Hf2SnSSe5 (space group P3m1), neutral Se vacancy (site 3 of 5), 36-atom cell by HSE06+D3(BJ) → calculated maximum gap around the Fermi energy 0.816 eV, calculated HOMO-LUMO gap 0.816 eV
Sn2Ge2Si3 (space group P1), P substituting for Si (site 5 of 6), 1 in 12 by hybrid DFT (HSE06) → calculated maximum gap around the Fermi energy 0.485 eV, calculated HOMO-LUMO gap 0.000 eV
stannite-type copper zinc germanium sulfide by DD-RSH-CAM → calculated maximum gap around the Fermi energy 2.107 eV, calculated HOMO-LUMO gap 2.107 eV; vs experimental value: band gap 2.25 eV (stannite, 300 K, direct)
YSc4CuS8 (space group R3m), neutral Sc vacancy (6-fold site), 28-atom cell by hybrid DFT (HSE06) → calculated maximum gap around the Fermi energy 2.039 eV, calculated HOMO-LUMO gap 0.000 eV
YHBrI (space group P6$_{3}$mc, #186), point defect Se$_{\mathrm{Br}}$, 1-in-8 replacement by HSEsol (remark: doubtful) → calculated maximum gap around the Fermi energy 3.174 eV, total spin magnetic moment of the cell 0.996 μB, maximum atom-resolved spin moment 0.401 μB
NaAgF4 (space group Fmmm), Mg substituting for Na, 1 in 4 by RS-DDH → calculated maximum gap around the Fermi energy 3.310 eV, calculated HOMO-LUMO gap 0.000 eV, total spin magnetic moment of the cell 1 μB, maximum atom-resolved spin moment 0.360 μB
NaSrLaBr$_{6}$ (space group P3, #143), neutral point defect V$_{\mathrm{Br}}$ (next to 8 Br, 2 La, 1 Na and 1 Sr), calculated in a cell of 27 atoms by hybrid DFT (HSE06) (remark: doubtful: two programs disagree under PBEsol) → calculated maximum gap around the Fermi energy 3.694 eV
AgNCO (space group P2$_{1}$/m, #11) by LC-ωPBE → calculated maximum gap around the Fermi energy 10.02 eV, calculated HOMO-LUMO gap 10.02 eV
MgCd$_{6}$Te$_{7}$ (space group Cm, #8), point defect Zn$_{\mathrm{Cd}}$ (site 3 of 3), 1-in-12 replacement by DD-r2SCANH → calculated maximum gap around the Fermi energy 1.951 eV, calculated HOMO-LUMO gap 1.951 eV
RhTe$_{6}$Cl$_{3}$ (space group R$\bar{3}$c, #167), point defect S$_{\mathrm{Cl}}$, 1-in-12 replacement by HSE06+D3(BJ) → calculated maximum gap around the Fermi energy 1.546 eV, calculated HOMO-LUMO gap 0.000 eV
scheelite-type scandium vanadate (space group I4$_{1}$/a, #88) by TASK → calculated maximum gap around the Fermi energy 3.110 eV, calculated HOMO-LUMO gap 3.110 eV; vs experimental value: ScVO4 (I41/amd): optical gap 3.49 eV (77 K, lowest band of the luminescence excitation spectrum)
Rb$_{2}$TeSe$_{2}$ (space group Cc, #9) by DFT (r2SCAN) → calculated maximum gap around the Fermi energy 1.023 eV, calculated HOMO-LUMO gap 1.023 eV
Pb$_{4}$S$_{3}$Te (space group Cm, #8), point defect Sb$_{\mathrm{Pb}}$ (site 2 of 3), x_Sb = 5% by mBJ → calculated maximum gap around the Fermi energy 0.813 eV, calculated HOMO-LUMO gap 0.000 eV
Cu$_{2}$Al$_{2}$S$_{3}$Te (space group C2, #5), point defect Sb$_{\mathrm{Te}}$, 1-in-4 replacement by M05 (remark: doubtful: the run may have ended in a false, metastable or unconverged electronic or spin state) → calculated maximum gap around the Fermi energy 1.419 eV, calculated HOMO-LUMO gap 0.000 eV, maximum atom-resolved spin moment 0.339 μB
La$_{3}$NiInSbS$_{6}$ (space group P1, #1), two solute atoms far from each other by hybrid DFT (HSE06) (remark: doubtful) → calculated maximum gap around the Fermi energy 0.895 eV
Ba$_{3}$SrTa$_{2}$O$_{9}$ (space group P$\bar{3}$m1, #164), point defect Rb$_{\mathrm{Ba}}$ (12-fold site), x_Rb = 11.1% by HISS → calculated maximum gap around the Fermi energy 5.111 eV, calculated HOMO-LUMO gap 0.017 eV, total spin magnetic moment of the cell 1 μB, maximum atom-resolved spin moment 0.141 μB
scheelite calcium tungstate, point defect Mn$_{\mathrm{W}}$, x_Mn = 12.5% by HISS → calculated maximum gap around the Fermi energy 3.098 eV, calculated HOMO-LUMO gap 3.098 eV, total spin magnetic moment of the cell 1 μB, maximum atom-resolved spin moment 0.890 μB
La$_{2}$OS$_{2}$ (space group Ibam, #72), neutral point defect V$_{\mathrm{S}}$, calculated in a cell of 30 atoms by hybrid DFT (HSE06) (remark: doubtful: the moment doesn't fit the electron count, so bands are partly filled on this k-mesh) → calculated maximum gap around the Fermi energy 1.914 eV, calculated HOMO-LUMO gap 0.000 eV, total spin magnetic moment of the cell 1.5 μB, maximum atom-resolved spin moment 0.044 μB
I (space group C2), Cl substituting for I (site 3 of 4), 1 in 24 by DFT (LDA) → calculated maximum gap around the Fermi energy 0.681 eV, calculated HOMO-LUMO gap 0.681 eV; vs experimental value: undoped I (Cmce): band gap 1.35 eV (electrical and photoconductivity measurements)
BaIn$_{2}$As$_{2}$ (space group P2/m, #10) by OFR2 → calculated maximum gap around the Fermi energy 0.263 eV, calculated HOMO-LUMO gap 0.263 eV
Ba$_{2}$HfZrO$_{6}$ (space group Fm$\bar{3}$m, #225) by WC → calculated maximum gap around the Fermi energy 3.223 eV, calculated HOMO-LUMO gap 3.223 eV
Zn$_{8}$S$_{4}$Se$_{3}$Te (space group Pmm2, #25), neutral point defect V$_{\mathrm{Se}}$ (site 1 of 2), calculated in a cell of 32 atoms by hybrid DFT (HSE06) → calculated maximum gap around the Fermi energy 1.970 eV, calculated HOMO-LUMO gap 1.970 eV
SnGe$_{5}$Se$_{5}$Te (space group P3m1, #156), neutral point defect V$_{\mathrm{Sn}}$, calculated in a cell of 48 atoms by hybrid DFT (HSE06) → calculated maximum gap around the Fermi energy 0.377 eV, calculated HOMO-LUMO gap 0.000 eV
HfPtS$_{4}$ (space group P$\bar{3}$m1, #164), neutral point defect V$_{\mathrm{Pt}}$, calculated in a cell of 24 atoms by HSE06+D3(BJ) → calculated maximum gap around the Fermi energy 1.106 eV, calculated HOMO-LUMO gap 1.106 eV
Pb$_{7}$S$_{5}$Se$_{2}$ (space group R$\bar{3}$m, #166), neutral point defect V$_{\mathrm{Se}}$, calculated in a cell of 42 atoms by GW (G0W0@PBE) → calculated maximum gap around the Fermi energy 0.598 eV, calculated HOMO-LUMO gap 0.598 eV
zinc oxide (space group I4cm, #108) by hybrid DFT (HSE06) → calculated maximum gap around the Fermi energy 2.640 eV, calculated HOMO-LUMO gap 2.640 eV; vs experimental value: ZnO (wurtzite, P63mc): band gap 3.37 eV (bulk)
Fe4OF7 (space group Imm2) by hybrid DFT (HSE06) → calculated maximum gap around the Fermi energy 1.036 eV, calculated HOMO-LUMO gap 1.036 eV, maximum atom-resolved spin moment 3.826 μB
bixbyite indium oxide, point defect Hf$_{\mathrm{In}}$ (site 1 of 2), 1-in-16 replacement by BEEF-vdW → calculated maximum gap around the Fermi energy 1.316 eV, calculated HOMO-LUMO gap 0.000 eV; vs experimental value: In2O3 (Ia-3): optical gap 3.75 eV (undoped)
Hf$_{4}$ZrS$_{5}$Se$_{5}$ (space group P3m1, #156) by HSE06+D3(BJ) → calculated maximum gap around the Fermi energy 0.782 eV, calculated HOMO-LUMO gap 0.782 eV
Cs$_{2}$Tl$_{3}$Br$_{5}$ (space group C2/m, #12), point defect In$_{\mathrm{Tl}}$ (6-fold site), 1-in-9 replacement by DD-PBE0 → calculated maximum gap around the Fermi energy 4.370 eV, calculated HOMO-LUMO gap 4.370 eV
LiVN$_{2}$ (space group I$\bar{4}$2d, #122), point defect Sn$_{\mathrm{V}}$, 1-in-10 replacement by DFT-PBEsol → calculated maximum gap around the Fermi energy 1.652 eV, calculated HOMO-LUMO gap 0.000 eV
Mg$_{2}$AgF$_{5}$ (space group Cmcm, #63) by LC-ωPBE → calculated maximum gap around the Fermi energy 10.09 eV, calculated HOMO-LUMO gap 10.09 eV